Computed values

With HSE06, we obtain for Ge13Si4 [Fd-3m] a theoretical band gap Eg of 1.58 eV.

Calculations on Gd2Be3W2O12 [I41/acd] with r2SCAN (remark: without LO-TO splitting) yield a top zone-centre optical mode of 904 cm-1.

Calculations on MgMnGe2O6 [R3] (start: HSE06) with G₀W₀@HSE06 yield a bandgap from single-shot GW on top of HSE06 of 5.16 eV, a smallest same-spin direct gap from G0W0 on top of HSE06 of 5.16 eV, an exchange splitting of the conduction band minimum from G0W0 on top of HSE06 of 0.00 eV and a splitting between majority- and minority-spin valence band edges in HSE06-based G0W0 of 0.00 eV.

With Eliashberg theory (on r²SCAN's linear response, with PBEsol's spin-orbit correction), we obtain for HfNb3Zn [P4mm] (spin-orbit: if heavy) a Tc (isotropic Migdal–Eliashberg) of 7.5 K, an anisotropic Eliashberg Tc (r2SCAN, with any spin-orbit correction) of 7.8 K, a total EPC strength of 0.91, an Allen-Dynes logarithmic average frequency ωln (r2SCAN, any SOC correction included) of 13.3 meV, an electronic heat capacity coefficient calculated with r2SCAN, after any correction for spin-orbit interaction of 20.53 mJ/(mol K²) and a defect-free London length λL calculated with r2SCAN, including the spin-orbit correction if any of 57 nm.

With HSEsol, we obtain for half-Heusler ZrIrSb a theoretical minimum vertical gap between the valence and conduction bands of 2.72 eV, a D_calc of 10.97 g/cm³ and an energy relative to the most stable decomposition products of -362 meV per atom. Experimentally, it has a smallest direct gap of 1.9 eV (powder, diffuse reflectance).

Calculations on AgSbTe3 [R-3m] with r²SCAN+D4 yield a volume of 29.0 Å³/atom.

Calculations on Cu2InSbS4 [Cmc21] with r²SCAN+rVV10 yield a volume of 21.3 Å³/atom.

Calculations on Ti4Ir3 [C2/m] with PBEsol yield a G-modulus of 76 GPa and an E-modulus of 205 GPa.

With r²SCAN, with independent particles, we obtain for Ta3C [Immm] a k (film, λ = 248 nm) of 2.21 and an index of refraction of the film at 248 nm of 2.37.

Calculations on Ca4MnGe [P4/nmm] with r2SCAN yield an E_f of -0.29 eV/atom.

Calculations on Ti3Po2O10 [Pbcn] with r2SCAN yield a volume of 11.8 Å³/atom.

With r2SCAN, we obtain for PbTaS3 [Pnma] a bulk elastic modulus of 36 GPa.

With r2SCAN, we obtain for LaMg5Sb9Se9S11 [Cm] a volume of 28.2 Å³/atom.

With Boltzmann equation in PET-MAD, on a structure that the potential relaxed and DFT didn't, we obtain for ZnBe3Br8 [Cc] (temperature: 300) a MLIP-BTE fraction of phonon thermal conductivity arising from intermode tunneling at 300 K of 15.00 %, a Γ_4ph/Γ_total of heat-carrying modes (300 K, BTE, ML potential) of 28.0 %, a phonon mean free path at which the normalized cumulative κL reaches 0.5 (BTE with an MLFF, T = 300 K) of 22.5 nm, a lattice thermal conductivity κa at 300 K (Boltzmann transport, ML potential) of 0.37 W/(m K), a lattice contribution to the thermal conductivity along b at 300 K (Boltzmann transport, ML interatomic potential) of 0.34 W/(m K) and a lattice contribution to the c-axis thermal conductivity at 300 K from Boltzmann transport theory with a machine learning potential (MLP) of 0.41 W/(m K).

With r2SCAN, we obtain for Ba2Sn3Ge3 [P-6m2] a volume of 29.8 Å³/atom.

Calculations on O1-NiO2 [P-3m1] with derived from AMSET without the carriers' screening of phonons (r²SCAN's bands fitted to HSE06's, with spin-orbit coupling), and from the phonons' Boltzmann equation (r²SCAN+U+rVV10) yield a p-type zT_max at 600 K with κ_lat extrapolated from 300 K of 0.010.

With r2SCAN, we obtain for NiV2O6 [P21/c] a bulk elastic modulus of 130 GPa.

With r²SCAN+rVV10, we obtain for PdS2 [P21/c] a volume of 19.1 Å³/atom. Experimentally, PdS2 (Pbca) has a volume of 18.99 Å³/atom (diffraction).

With HSE06, we obtain for Ga2S3 [R-3m] an average effective mass of the heavier carrier (HSE06) of 0.76 m₀.

With HSE06+D3, we obtain for ScSbTe3 [Pnma] an E_f of -0.76 eV/atom.

Calculations on Tc5Si3 [I4/mcm] (spin-orbit: if heavy) with isotropic Eliashberg theory in r²SCAN yield a Tc (isotropic Migdal–Eliashberg) of 11.5 K.

Calculations on Hg2Al2Sb2TeSe [Cmm2] with r2SCAN yield a volume of 30.9 Å³/atom.

Calculations on Cs2RbCdGaTe4 [P212121] (temperature: 300) with Boltzmann equation in r²SCAN yield a direction-averaged lattice contribution to the thermal conductivity at 300 K from Boltzmann transport theory at the r2SCAN level of 0.26 W/(m K), a r2SCAN BTE phonon thermal conductivity κph in the direction of poorest heat conduction at 300 K of 0.22 W/(m K), an anisotropy factor κ_lat(max)/κ_lat(min) at T = 300 K from the BTE with the r2SCAN meta-GGA of 1.39, a r2SCAN average phonon linewidth-to-frequency ratio at 300 K of 4.2 % and an off-diagonal share of κ_lat at 300 K with the r2SCAN meta-GGA of 36 %.

With r²SCAN+rVV10, we obtain for Ca2PdV2O8 [C2/m] a volume of 14.1 Å³/atom.